formula; symmetry; system; theory; remark; result; lab value
TaVB4; P6/mmm, No. 191; -; MS-B86bl; -; cell volume per atom 8.5 Å3/atom; -
bcc potassium; -; (001) biaxial strain, ε = +1%; MACE-MPA-0 (machine-learned potential); -; cell volume per atom 75.2 Å3/atom; unstrained K (Im-3m): volume 75.62 Å³/atom (diffraction)
Zn3SnS2Se2; Cmmm, No. 65; -; DFT-HSE06; -; cell volume per atom 19.6 Å3/atom; -
Ca3BeN2O; P4/mmm, No. 123; -; AM05; doubtful: it includes the strain energy of another functional's geometry; formation energy per atom -1.50 eV atom⁻¹; -
K2YBiS4; P2/m, No. 10; -; mBEEF; -; cell volume per atom 26.9 Å3/atom; -
TiSi3C4; P3m1, No. 156; -; TM; -; cell volume per atom 10.9 Å3/atom; -
AlTaO4; F-43m; -; DFT-HSE06; -; "volumetric mass density 3.199 g cm⁻³; average nearest-neighbor distance ⟨d_NN⟩ 1.760 Å; cell parameter a 8.265 Å; ⟨d⟩ from the Ta site to its 4 NNs 1.834 Å"; AlTaO4 (alumotantite, Pbcn): density 7.47 g/cm³
CsInS2; R-3m; -; WC; -; effective mass of electrons 0.20 mₑ; -
zinc metasilicate; R32, No. 155; -; DFT-HSE06; -; calculated direct band gap 5.729 eV; -
YIr4In; F-43m, No. 216; -; GAM; -; electronic DOS in a window of about ±0.2 eV centered on the Fermi energy 1.072 states/eV per atom; -
HfNbPd; P4/nmm, No. 129; -; PET-OMat-S (machine-learned potential); -; "C44 30.92 GPa; Poisson's ratio (Hill) 0.369; polycrystalline longitudinal sound velocity 4.040 km s⁻¹; speed of sound (shear waves, polycrystal) 1.840 km s⁻¹; Debye temperature Θ_D from the average sound velocity 234.0 K"; -
La2S3; R-3; -; DFT-r2SCAN; -; cell volume per atom 31.6 Å3/atom; La2S3 (Pnma): volume 25.78 Å³/atom (diffraction)